DFT results

Calculations on platinum monosilicide [P4/nmm, no. 129] with MS1 yield a cell volume per atom of 14.2 Å³/atom. Experiment gives PtSi (Pnma) a volume of 14.79 Å³/atom (diffraction).

Calculations on InIrZrMg [F4̄3m, no. 216] with hybrid DFT (HSE06) yield a formation energy from the elements of -0.64 eV per atom.

Calculations on BiSc3Te6 [R3m] with rVV10 (remark: without LO-TO splitting) yield a highest-frequency Γ mode without LO–TO splitting of 231 1/cm.

Calculations on GaY₂Sb₄ [P4̄m2, no. 115] with DFT (r2SCAN) yield a density of states within about 0.2 eV of the Fermi energy of 0.372 states/eV per atom.

With HISS, we obtain for WPt2 [Immm] (at 4 GPa) a density of states within about 0.2 eV of the Fermi energy of 0.393 states/eV per atom and an average electron speed at the Fermi level of 7.387 10⁵ m/s.

Calculations on Cu₂BaO₂ [I4₁/amd, no. 141] with PET-OMat-S (machine-learned potential) (remark: without LO-TO splitting) yield a highest-frequency Γ mode without LO–TO splitting of 594 1/cm.

Calculations on Ti₂HfBa₃O₉ [P3̄m1, no. 164] with PBEsol+U yield a calculated minimum direct band gap of 2.584 eV.

Calculations on Pt₃Ni [Pm3̄m, no. 221] (on the lattice of TaPt3) with DFT (PBEsol) (remark: doubtful) yield a spin polarization near EF of -45.69 %.

With PET-OMat-S (machine-learned potential), we obtain for SnGe₁₃ [I4̄m2, no. 119] a single-crystal elastic constant C44 of 47.63 GPa, a Hill-averaged Poisson ratio of 0.212, a calculated Vickers hardness (empirical relation) of 5.729 GPa, a speed of sound (longitudinal, polycrystalline) of 4.522 km s⁻¹, a transverse sound velocity vt of the polycrystalline aggregate of 2.734 km s⁻¹ and a Debye temperature (elastic) of 308.4 K.

With DFT (r2SCAN), we obtain for AlNb₂C [R3̄m, no. 166] (+1.5% biaxial strain in the (0001) plane) a lattice parameter a of 3.162 angstrom, a c lattice constant of 20.90 angstrom, a ρ_calc of 6.187 g/cm³, a ⟨dNN⟩ of 2.370 angstrom, a minimum first-shell distance around Nb of 2.185 angstrom and a distance from niobium to the furthest atom in its first coordination sphere of 2.185 angstrom. In the lab, unstrained AlNb2C (P63/mmc) shows a density of 6.34 g/cm³ (polycrystal).

Calculations on SrSb₂ [P2₁/m, no. 11] with DFT (PBEsol) yield a density of states within about 0.4 eV of the Fermi energy of 0.315 states/eV per atom.

Calculations on Hf₂CN₄ [P3̄m1, no. 164] with hybrid DFT (HSE06) yield a calculated minimum direct band gap of 3.873 eV.

With DFT (PBEsol), we obtain for InTlNa₂I₄ [P2/m, no. 10] a lowest Γ-point phonon frequency excluding acoustic modes (imaginary reported as negative) of 23.60 1/cm, an average high-frequency dielectric constant of 4.875 and a long-wavelength refractive index n∞ averaged over polarisation directions of 2.208.

With PBEsol+U, we obtain for ordered Zn₀.₅Cd₀.₅O [P4/mmm, no. 123] (+1.2% uniaxial strain along [001]) a cell volume per atom of 11.3 Å³/atom.

Calculations on ordered BeHg₀.₅Zn₁.₅O₃ [P3m1, no. 156] with MACE-MPA-0 (machine-learned potential) yield a cell volume per atom of 11.3 Å³/atom.

With AM05, we obtain for gallium mononitride (+1% biaxial strain in the (11-20) plane) an energy relative to the unstrained structure of 2.497 meV/atom and a mean biaxial stress (tension positive) of 3.802 GPa.